DFT results

PBEsol gives tetragonal ScGaAlN3 [I4mm, No. 107] (-1% isotropic strain within the (001) plane) a volume of 9.7 Å³/atom.
PBEsol predicts that orthorhombic HfSnO2Se2 [Cmmm, No. 65] (at a pressure of 16 GPa) has a volume of 15.9 Å³/atom.
r2SCAN gives MgZnO2 [P-4m2] (-0.8% biaxial strain in the (110) plane) a volume of 11.8 Å³/atom.
PBEsol predicts that monoclinic SnSiO4 [Pc, No. 7] (+4.5% isotropic strain within the (001) plane) has a volume of 18.4 Å³/atom.
PBEsol predicts that rhombohedral IrPt [R-3m, No. 166] (+3% isotropic strain within the (10-10) plane) has a volume of 15.0 Å³/atom.
CHGNet 0.3.0 (machine-learned potential) gives orthorhombic Ga2AlP2Sb [Imm2, No. 44] (-1.5% isotropic strain within the (001) plane) a volume of 23.0 Å³/atom.
r2SCAN predicts that CsYHgSe3 [Cmcm] (+2% biaxial strain in the (001) plane) has a volume of 33.1 Å³/atom. Measurements on unstrained CsYHgSe3 (Cmcm) find a volume of 30.65 Å³/atom (153 K, diffraction).
PBE gives LiMo3O4 [Cmmm] (at 20 GPa) a volume of 9.1 Å³/atom.
PBE gives eta-Hf3N2 (-1% uniaxial deformation along [0001]) a volume of 13.9 Å³/atom.
AM05 gives tetragonal NbP [I41md, No. 109] (+1.5% isotropic strain within the (110) plane) a volume of 15.8 Å³/atom.
PBEsol gives hexagonal Ca2Cd2AlAs [P-6, No. 174] (+0.5% isotropic strain within the (0001) plane) a volume of 23.2 Å³/atom.
bond-order (force field) predicts that hexagonal CdSe (at a pressure of 4 GPa) has a volume of 26.0 Å³/atom. Experimentally, CdSe (P63mc) at ambient pressure has a volume of 28.05 Å³/atom (diffraction).
r2SCAN gives rhombohedral KLuS2 [R-3m, No. 166] (+1.5% isotropic strain within the (10-10) plane) a volume of 25.2 Å³/atom. Experiment gives unstrained KLuS2 (R-3m) a volume of 24.61 Å³/atom (301 K, diffraction).
LDA gives fcc Ag a volume of 16.3 Å³/atom. Measurements on it find a volume of 17.05 Å³/atom (293 K, diffraction).
PET-MAD-S 1.6 (machine-learned potential) gives rhombohedral Li5NCl2 [R-3m, No. 166] (+0.75% uniaxial deformation along [1-100]) a volume of 13.7 Å³/atom.
Stillinger-Weber (force field) gives trigonal Hg2STe [P3m1, No. 156] a volume of 29.0 Å³/atom.
PET-OMat-S+D3(BJ) (machine-learned potential) gives rhombohedral ScInN2 [R-3m, No. 166] (+0.8% isotropic strain within the (0001) plane) a volume of 12.1 Å³/atom.
PBE predicts that orthorhombic PrHoNi2P4 [Immm, No. 71] has a volume of 17.2 Å³/atom.
PET-OMat-S (machine-learned potential) gives orthorhombic BaSn [Cmcm, No. 63] a volume of 40.8 Å³/atom. As measured, it has a volume of 38.53 Å³/atom (diffraction).
SevenNet-0 (machine-learned potential) predicts that monoclinic TaW3Mo3 [Cm, No. 8] (+0.5% isotropic strain within the (001) plane) has a volume of 16.4 Å³/atom.
PET-OMat-S (machine-learned potential) gives rock-salt SnTe a volume of 32.8 Å³/atom. Experiment gives SnTe (Fm-3m) a volume of 31.45 Å³/atom (diffraction).
GFN1-xTB (tight binding) predicts that orthorhombic NbRu3O8 [Cmmm, No. 65] has a volume of 10.7 Å³/atom.
PBE predicts that AuNiSn2 [P-6m2] has a volume of 20.4 Å³/atom.
PBEsol predicts that hexagonal WMoC2 [P63/mmc, No. 194] (+1.5% isotropic strain within the (0001) plane) has a volume of 10.5 Å³/atom.
PET-OMat-S (machine-learned potential) predicts that tetragonal LuNi2B2C [I4/mmm, No. 139] (+0.5% isotropic strain within the (110) plane) has a volume of 10.6 Å³/atom.
PBE predicts that D023 HfAl3 (+2.25% isotropic strain within the (100) plane) has a volume of 17.8 Å³/atom.
MACE-MPA-0 (machine-learned potential) predicts that tetragonal ZrV2N3 [I4/mmm, No. 139] has a volume of 10.2 Å³/atom.
PBE predicts that tetragonal In2O2Te [I4/mmm, No. 139] has a volume of 18.5 Å³/atom.
revPBE gives orthorhombic HfW2TiO8 [Cmm2, No. 35] (+1.5% isotropic strain within the (001) plane) a volume of 12.0 Å³/atom.
PBE+D4 predicts that tetragonal In3P2Sb [I-4m2, No. 119] (at a pressure of 3 GPa) has a volume of 27.3 Å³/atom.
rev-vdW-DF2 gives monoclinic CrNbS2Se2 [P2/m, No. 10] (-2.4% uniaxial deformation along [010]) a volume of 19.3 Å³/atom.
PBE predicts that tetragonal Na4Cl3Br [I4/mmm, No. 139] has a volume of 24.1 Å³/atom.